Computed values

crystal; symmetry; case; theory; remark; result; experimental value
BPt₂; Fddd; (010) surface plane, 4.3 Å film; r2SCAN+SOC; doubtful: it includes the strain energy of another functional's geometry; surface energy 1.6 J/m2; -
Al₄CoRh₂; P4/mmm; neutral Co-on-Rh antisite (site 2 of 2), 28-atom cell; MS2; -; density of states within about 0.4 eV of the Fermi level 0.439 states/eV per atom; -
CdCl₃FRb₂; Immm; Rb-site Ba, 1 in 10; optB88-vdW; doubtful: it includes the strain energy of another functional's geometry; substitution energy -1.1 eV; -
Ti3Si; Cmcm; Al substituting for Si, 1 in 8; WC; doubtful: it includes the strain energy of another functional's geometry; substitution energy 1.0 eV; -
Ag₂CdGeSe₂Te₂; Fmm2; -; DFT-r2SCAN; -; "shear modulus (Hill average) 13.89 GPa; Young's modulus (Hill average) 37.94 GPa; Poisson's ratio (Hill average) 0.366; longitudinal speed of sound in a polycrystal 3.374 km/s; transverse speed of sound in a polycrystal 1.551 km/s; elastic Debye temperature 168.8 K"; -
wurtz-stannite Cu₂S₄SiZn; -; -; evGW0@r2SCAN; -; "calculated widest gap near the Fermi level 2.302 eV; calculated gap between filled and empty levels 2.302 eV"; band gap = 3.04 eV (orthorhombic, wurtzite-derived)
Co; P6/mmm; (0001) surface plane, 5.6 Å film; DFT-PBEsol; -; net magnetic moment 1.7 μB/atom; -
Mg6VCrO8; P4/mmm; neutral O vacancy (next to 2 Cr and 4 Mg), 32-atom cell; DFT-PBEsol; -; "density of states within about 0.4 eV of the Fermi level 0.104 states/eV per atom; spin polarisation near the Fermi level 7.98 %; net spin moment of the cell 2 μB; largest spin moment on one atom 3.185 μB"; -
γ-AlTi; P4/mmm; Ti-site La, 1 in 16; PBEsol+DMFT; -; "largest lasting moment of a d shell in the paramagnet 0.335 μB; largest instantaneous moment of a d shell 1.671 μB"; -
AlAsB₂P₂; C2; P-site N (next to 2 Al and 2 B), 1 in 12; DFT-HSE06; -; "calculated widest gap near the Fermi level 1.351 eV; calculated gap between filled and empty levels 1.351 eV"; -
Mn₂SiW; Fm3̄m; (110) surface plane, 10.1 Å film; DFT-PBEsol; -; work function 4.8 eV; -
Bi₂PbS₄; R3̄m; -; BEEF-vdW; -; mean electron effective mass 0.25 m_e; -
NiRuSi; Pnma; (100) surface plane, 8.2 Å film; HSE12s; -; calculated band gap 0.0 eV; -
MoSe₃TeW; P3̄m1; Te-site Sb, 1 in 8; r2SCAN+rVV10; -; substitution energy 1.2 eV; -
fcc Ru; -; -; r2SCAN+SOC; -; "density of states within about 0.2 eV of the Fermi level 1.028 states/eV per atom; mean Fermi velocity 6.970 10⁵ m/s"; -
CaGa₆Pd₄; P6̄m2; -; PET-OMat-S (machine-learned potential); -; "shear modulus (Hill average) 16.73 GPa; Young's modulus (Hill average) 47.36 GPa; elastic constant C11 110.3 GPa; elastic constant C12 84.94 GPa; elastic constant C13 87.25 GPa; elastic constant C33 102.9 GPa"; -
BaHfSe3; Cmcm; (001) surface, 10.4 Å film; DFT-PBEsol; -; surface energy 0.4 J/m2; -
Fe₃Ge; Pm3̄m; -; N12; -; "density of states within about 0.4 eV of the Fermi level 0.957 states/eV per atom; spin polarisation near the Fermi level -54.68 %; largest spin moment on one atom 2.084 μB"; ordered moment = 2.2 μB (for Fe, magnetization and Mossbauer spectroscopy)
LuScAg4O8; I-4; -; DFT-r2SCAN; -; formation energy -1.5 eV/atom; -
BGa₄P₅; R3m; (112̄0) surface plane, 7.4 Å film; DFT-HSE06; -; surface energy 0.7 J/m2; -
Al₅NbNi₂; I4/mmm; (100) surface plane, 9.8 Å film; HISS; -; work function 4.5 eV; -
NaMgCuF6; P312; (11-20) surface, 10.3 Å film; DFT-HSE06; doubtful: the run may have ended in a false, metastable or unconverged electronic or spin state; calculated band gap 2.8 eV; -
AsBa₄Bi₂H₄Mg₄Sb; Pm; -; DFT-HSE06; doubtful: it includes the strain energy of another functional's geometry; energy of mixing from Ba2Mg2BiSbH2 and Ba2Mg2BiAsH2 in the P21/m structure 2.185 meV/atom; -
NbW3Mo2; P4/mmm; neutral W vacancy (next to 4 Mo and 4 W), 24-atom cell; DFT-r2SCAN; -; density of states within about 0.4 eV of the Fermi level 0.618 states/eV per atom; -